| Crystal | Symmetry | Case | Functional | Remark | Result | experiment |
|---|---|---|---|---|---|---|
| CrRhAs | P-62m | spins parallel | LDA | - | calculated Eg 0.00 eV | CrRhAs (P-62m): band gap 0 eV (a metal, no gap) |
| monoclinic InLaCa2S4 | P2/m | +1.2% biaxial strain in the (001) plane | r2SCAN | doubtful: the gap is so narrow that the bands may be crossed or inverted | calculated Eg 0.13 eV | - |
| trigonal InCu3AuCo | P3m1 | on the lattice of PdAuCu3In | HSEsol | - | calculated Eg 0.00 eV | - |
| cubic NiPdScLi | F-43m | - | PBEsol | - | V/N 14.4 Å^3/atom | - |